{"compound": "WN", "space_group": "P-6m2", "system": "on the lattice of TaN", "method": "CHGNet 0.3.0 (machine-learned potential)", "elastic constant C44 [GPa]": 45.42, "Poisson's ratio (Hill average)": 0.391, "longitudinal speed of sound in a polycrystal [km/s]": 4.271, "transverse speed of sound in a polycrystal [km/s]": 1.807, "elastic Debye temperature [K]": 274.2}
{"compound": "Ge1 Hf1 Ni1", "space_group": "F-43m", "method": "DFT (PBE)", "elastic constant C44 [GPa]": 85.52, "Poisson's ratio (Hill average)": 0.260, "longitudinal speed of sound in a polycrystal [km/s]": 4.979, "transverse speed of sound in a polycrystal [km/s]": 2.837, "elastic Debye temperature [K]": 366.1}
{"compound": "AuGaSe2", "space_group": "R3m", "method": "MACE-MPA-0 (machine-learned potential)", "elastic constant C44 [GPa]": 5.03, "Poisson's ratio (Hill average)": 0.386, "longitudinal speed of sound in a polycrystal [km/s]": 2.604, "transverse speed of sound in a polycrystal [km/s]": 1.122, "elastic Debye temperature [K]": 125.2}
{"compound": "fcc Pt", "method": "DFT (PBE)", "elastic constant C44 [GPa]": 63.42, "observed": "C44 = 76.5 GPa (single crystal, 300 K)"}
{"compound": "ordered InP0.5Sb0.5", "space_group": "P-4m2", "method": "PET-MAD-S 1.6 (machine-learned potential)", "elastic constant C44 [GPa]": 32.39}
{"compound": "ordered HgS0.25Se0.5Te0.25", "space_group": "P3m1", "method": "DFT (PBEsol)", "remark": "doubtful", "elastic constant C44 [GPa]": 11.27, "Poisson's ratio (Hill average)": 0.403, "longitudinal speed of sound in a polycrystal [km/s]": 2.814, "transverse speed of sound in a polycrystal [km/s]": 1.136, "elastic Debye temperature [K]": 124.2}
{"compound": "CsCdP3O6", "space_group": "R3", "method": "MACE-MPA-0+D3(BJ) (machine-learned potential)", "elastic constant C44 [GPa]": 20.99, "Poisson's ratio (Hill average)": 0.310, "longitudinal speed of sound in a polycrystal [km/s]": 3.780, "transverse speed of sound in a polycrystal [km/s]": 1.984, "elastic Debye temperature [K]": 254.1}
{"compound": "4H-Ge", "space_group": "P63/mmc", "system": "started as P63/mmc", "method": "DFT (PBE)", "remark": "doubtful", "elastic constant C44 [GPa]": 34.72, "Poisson's ratio (Hill average)": 0.222, "Vickers hardness (empirical estimate) [GPa]": 6.070, "longitudinal speed of sound in a polycrystal [km/s]": 4.748, "transverse speed of sound in a polycrystal [km/s]": 2.837, "elastic Debye temperature [K]": 323.4, "observed": "Ge (Fd-3m): Poisson's ratio = 0.278 (close to -s12/s11, cube-axis value), Knoop hardness = 7.65 GPa, longitudinal speed of sound = 5400 m/s (low frequency), transverse speed of sound = 3.18 km/s (298 K, quasi-isotropic); Ge (phase not stated): Debye temperature = 374 K (low-temperature value)"}
{"compound": "Li1 Ru3 Si2", "space_group": "P6/mmm", "method": "PET-OMat-S (machine-learned potential)", "elastic constant C44 [GPa]": 93.18}
{"compound": "Mn1 Na2 Ni1 O4", "space_group": "I-4m2", "method": "PET-OMat-S (machine-learned potential)", "elastic constant C44 [GPa]": 53.93}
{"compound": "Bi2 S3", "space_group": "R-3m", "method": "PET-OMat-S+D3(BJ) (machine-learned potential)", "elastic constant C44 [GPa]": 17.52, "Poisson's ratio (Hill average)": 0.273}
{"compound": "Al2 Bi1 O6 Sc1", "space_group": "R3", "method": "MACE-MPA-0 (machine-learned potential)", "elastic constant C44 [GPa]": 66.71, "Poisson's ratio (Hill average)": 0.313, "longitudinal speed of sound in a polycrystal [km/s]": 6.471, "transverse speed of sound in a polycrystal [km/s]": 3.378, "elastic Debye temperature [K]": 502.0}
{"compound": "InGa2SbAs2", "space_group": "P3m1", "method": "DFT-LDA", "elastic constant C44 [GPa]": 29.19, "Poisson's ratio (Hill average)": 0.276, "Vickers hardness (empirical estimate) [GPa]": 4.916, "longitudinal speed of sound in a polycrystal [km/s]": 4.336, "transverse speed of sound in a polycrystal [km/s]": 2.413, "elastic Debye temperature [K]": 269.9}
{"compound": "rock-salt VN", "space_group": "Fm-3m", "method": "DFT (PBEsol)", "elastic constant C44 [GPa]": 134.8, "Poisson's ratio (Hill average)": 0.282, "longitudinal speed of sound in a polycrystal [km/s]": 9.578, "transverse speed of sound in a polycrystal [km/s]": 5.274, "elastic Debye temperature [K]": 857.4, "observed": "Debye temperature = 527 K (NaCl type, 298 K, diffraction, X-ray Debye-Waller factors); VN (Fm-3m): C44 = 133 GPa (film, line-focus acoustic microscopy), Poisson's ratio = 0.256 (film, VRH average of measured elastic constants)"}
{"compound": "Cd1 Mg6 Se3 Te4", "space_group": "R3m", "method": "PET-OMat-S (machine-learned potential)", "elastic constant C44 [GPa]": 11.30, "Poisson's ratio (Hill average)": 0.343, "longitudinal speed of sound in a polycrystal [km/s]": 3.812, "transverse speed of sound in a polycrystal [km/s]": 1.865, "elastic Debye temperature [K]": 197.7}
{"compound": "ordered Cd0.5Hg0.5Se", "space_group": "P-4m2", "method": "RPBE", "elastic constant C44 [GPa]": 17.87, "Poisson's ratio (Hill average)": 0.358, "longitudinal speed of sound in a polycrystal [km/s]": 3.041, "transverse speed of sound in a polycrystal [km/s]": 1.431, "elastic Debye temperature [K]": 151.3}